Computed values

Bi$_{2}$AlFeO$_{6}$ (R3), under uniaxial strain of -1.5% in the [0001] direction | MACE-MPA-0 (machine-learned potential) (remark: not the ground state) | atomic volume: 12.2 Å^3/atom
Tl$_{2}$SrGeI$_{6}$ (P4/mmm), at 1.5 gigapascals | DFT (PBE) | atomic volume: 43.9 Å^3/atom
VNbO$_{4}$ (Pc), (001) biaxial strain, ε = -0.8% | CHGNet 0.3.0 (machine-learned potential) | atomic volume: 11.6 Å^3/atom
YFeO$_{3}$ (P6$_{3}$/mmc), (0001) biaxial strain, ε = +4.5% | r2SCAN meta-GGA (remark: not the ground state) | atomic volume: 13.1 Å^3/atom [lab value: unstrained YFeO3 (Pnma): volume 11.19 Å³/atom (diffraction)]
BaCaSn$_{2}$O$_{6}$ (P4/mmm) | MACE-MPA-0 (machine-learned potential) | atomic volume: 14.0 Å^3/atom
Nb2AsP (Cm) | PET-OMAD-S (machine-learned potential) | atomic volume: 16.4 Å^3/atom
Li$_{2}$ZnCdP$_{2}$ (P$\bar{4}$m2), under uniaxial strain of -1% in the [100] direction | DFT (PBE) | atomic volume: 17.4 Å^3/atom
HfO$_{2}$ (P3$_{1}$21) | AM05+U | atomic volume: 24.3 Å^3/atom [lab value: HfO2 (P21/c): volume 11.53 Å³/atom (diffraction)]
MoAl$_{2}$ (Fm$\bar{3}$m) | DFT (PBE) | atomic volume: 18.8 Å^3/atom
Cd$_{3}$S$_{2}$Se (P3m1) | DFT (PBEsol) | atomic volume: 25.9 Å^3/atom
CdGeAs$_{2}$ (Fdd2) | PET-OMAD-S (machine-learned potential) | atomic volume: 25.0 Å^3/atom
Fe2CoPdNi4 (C2/m), -0.75% uniaxial strain along [010] | DFT (PBE) | atomic volume: 11.7 Å^3/atom
Ti$_{3}$GeO$_{8}$ (Pm), under uniaxial strain of +2% in the [010] direction | PET-OMAD-S (machine-learned potential) | atomic volume: 16.4 Å^3/atom
Pt$_{3}$Zn$_{3}$Sn$_{2}$ (Pmm2) | DFT (PBE) | atomic volume: 17.8 Å^3/atom
ordered In$_{0.5}$Al$_{0.5}$Sb (P3m1), (0001) biaxial strain, ε = +1.2% | DFT (PBE) | atomic volume: 33.8 Å^3/atom
Nb2AlC MAX phase (P63/mmc) | r2SCAN meta-GGA | atomic volume: 14.5 Å^3/atom
InNbC$_{2}$ (P6$_{3}$mc) | DFT (PBE) | atomic volume: 15.6 Å^3/atom
ordered PdGe$_{0.25}$Si$_{0.75}$ (Pm), (001) biaxial strain, ε = +1.2% | DFT (PBE) | atomic volume: 15.7 Å^3/atom
β-quartz SiO$_{2}$, under uniaxial strain of +1% in the [11$\bar{2}$0] direction | non-SCC DFTB (tight binding) | atomic volume: 13.1 Å^3/atom [lab value: unstrained SiO2 (P6222): volume 13.23 Å³/atom (diffraction)]
SnGe (I-4m2) | DFT-LDA | atomic volume: 22.1 Å^3/atom
ordered Ge$_{0.5625}$Si$_{0.4375}$ (Pm), (100) biaxial strain, ε = -2.4% | DFT (PBEsol) | atomic volume: 20.9 Å^3/atom
Th$_{3}$Ge$_{2}$ (P4/mbm), (001) biaxial strain, ε = -2.25% | r2SCAN meta-GGA | atomic volume: 26.0 Å^3/atom [lab value: unstrained Th3Ge2 (P4/mbm): volume 26.51 Å³/atom (diffraction)]
kotoite (Mg$_{3}$B$_{2}$O$_{6}$), (010) biaxial strain, ε = -3% | DFT (PBEsol) | atomic volume: 8.9 Å^3/atom [lab value: unstrained Mg3B2O6 (Pnnm): volume 9.29 Å³/atom (diffraction)]
neighborite (NaMgF$_{3}$), under uniaxial strain of +4.5% in the [100] direction | DFT (PBEsol) | atomic volume: 11.5 Å^3/atom [lab value: unstrained NaMgF3 (Pnma): volume 11.28 Å³/atom (diffraction)]
TiPt$_{3}$Si$_{3}$Ge (Pm), under uniaxial strain of +1% in the [010] direction | MACE-MPA-0 (machine-learned potential) | atomic volume: 15.7 Å^3/atom
TiZrGe (Cmcm), (001) biaxial strain, ε = -2.4% | PET-MAD-S 1.6 (machine-learned potential) | atomic volume: 17.9 Å^3/atom
MgPb (P4/mmm), (001) biaxial strain, ε = +2.4% | r2SCAN+D3(BJ) | atomic volume: 25.7 Å^3/atom
YSc$_{2}$N$_{3}$ (P$\bar{3}$m1), (0001) biaxial strain, ε = -0.8% | MACE-MPA-0+D3(BJ) (machine-learned potential) | atomic volume: 12.2 Å^3/atom
NiSi2 (Fm-3m) | DFT (PBE) | atomic volume: 13.5 Å^3/atom [lab value: volume 13.17 Å³/atom (diffraction)]
Na2MnCoAs2 (P-4m2) | PET-OMat-S (machine-learned potential) | atomic volume: 18.3 Å^3/atom
ordered Hg$_{0.8}$Zn$_{0.2}$Se (R3m), under uniaxial strain of -2% in the [0001] direction | DFT (PBEsol) | atomic volume: 27.5 Å^3/atom
In2GaAlN4 (Cm), +1.5% uniaxial strain along [100] | DFT (PBE) | atomic volume: 13.6 Å^3/atom